compound & space group & system & method & remark & result & observed \\
\hline
trigonal ordered In0.5Ga0.5Se0.75Te0.25 & P3m1, trigonal & - & PET-OMAD-S+D3(BJ) (machine-learned potential) & - & Voigt–Reuss–Hill shear modulus 18.27 GPa; Young's modulus (Voigt–Reuss–Hill average) 46.79 GPa; elastic constant C11 73.95 GPa; elastic constant C12 26.40 GPa; elastic constant C13 17.14 GPa; elastic constant C33 55.89 GPa & - \\
tetragonal perovskite SrRuO3 & I4/mcm, tetragonal & +2.4% biaxial strain in the (001) plane & vdW-DF-cx & - & magnetization M 0.3 μB per atom & unstrained SrRuO3 (GdFeO3-type orthorhombic perovskite, Pnma): saturation moment per atom 0.32 μB (approximate) \\
SnSi4C5 & R3m & -1.6% uniaxial strain along [1-100] & GGA-PBEsol & - & cell volume per atom 11 Å³ per atom & - \\
tetragonal Na3ScF2Br4 & I4/mmm, tetragonal & - & GGA-PBE & - & cell volume per atom 36 Å³ per atom & - \\
trigonal ordered W0.5Mo0.5S0.75Se1.25 & P3m1, trigonal & +0.8% biaxial strain in the (0001) plane & PBE+D3(BJ) & - & strain perpendicular to the (0001) plane -0.300 % & - \\
PbCaFeTaO6 & F-43m & - & PET-OMat-S (machine-learned potential) & - & cell volume per atom 12 Å³ per atom & - \\
monoclinic ordered In0.25Ga0.75P0.25As0.75 & Pm, monoclinic & - & PBE+SOC & doubtful: it includes the strain energy of another functional's geometry & formation energy per atom -0.3 eV per atom & - \\
monoclinic ordered Y3Ta0.5Nb0.5O7 & C2/m, monoclinic & - & r²SCAN & doubtful & average electron effective mass 2.59 m_0 & - \\
hexagonal ordered YIn0.5Ga0.5O3 & P-6m2, hexagonal & +1% biaxial strain in the (0001) plane & MACE-MPA-0 (machine-learned potential) & - & total energy per atom referenced to zero strain 1.556 meV atom⁻¹; half-trace of the in-plane stress tensor (compression negative) 1.779 GPa & - \\
orthorhombic InSb & Pmmn, orthorhombic & - & PET-OMAD-S (machine-learned potential) & - & cell volume per atom 27 Å³ per atom & InSb (F-43m): volume 34.12 Å³/atom (diffraction) \\
trigonal Ga5InP6 & P3m1, trigonal & - & r²SCAN & - & average electron effective mass 0.20 m_0 & - \\
LiMg2Pt & Fm-3m & +1% biaxial strain in the (001) plane & revPBE & without LO-TO splitting & highest phonon wavenumber at q = 0 (without LO–TO splitting) 352 cm-1 & - \\